Simulation summary

ZrPtSi2 (Pmn21) | PBEsol | density of states within about 0.2 eV of the Fermi energy: 0.277 states/eV per atom
ZrWSn2S4 (P-6m2), (0001) biaxial strain, ε = +0.75% | LDA | density of states within about 0.2 eV of the Fermi energy: 0.313 states/eV per atom
rock-salt HfC, (110) biaxial strain, ε = -1.5% | PBE+SOC | density of states within about 0.2 eV of the Fermi energy: 0.137 states/eV per atom
La2NiAlO6 (P4/mmm) | SCAN (remark: doubtful) | density of states within about 0.2 eV of the Fermi energy: 0.069 states/eV per atom | spin polarization P close to the Fermi level: 99.32 % | maximum local spin moment: 1.021 Bohr magnetons
HfZrN2 (P4/mmm), (001) biaxial strain, ε = +1.6% | WC | density of states within about 0.2 eV of the Fermi energy: 0.316 states/eV per atom | average band velocity magnitude at EF: 9.946 10⁵ m/s
NbRuCo3Cu3 (P-4m2) | PBE | density of states within about 0.2 eV of the Fermi energy: 0.926 states/eV per atom | spin polarization P close to the Fermi level: -43.43 % | maximum local spin moment: 1.341 Bohr magnetons
WMo2 (P-3m1), +2.4% uniaxial strain along [0001] | PBE | density of states within about 0.2 eV of the Fermi energy: 0.551 states/eV per atom | average band velocity magnitude at EF: 7.632 10⁵ m/s
cubic LaFeO3 (Pm-3m) | r2SCAN+rVV10 | density of states within about 0.2 eV of the Fermi energy: 0.310 states/eV per atom | spin polarization P close to the Fermi level: -37.73 % | maximum local spin moment: 3.575 Bohr magnetons [measured: LaFeO3 (Pnma): ordered moment = 4 μB (for Fe, 290 K, neutron powder diffraction)]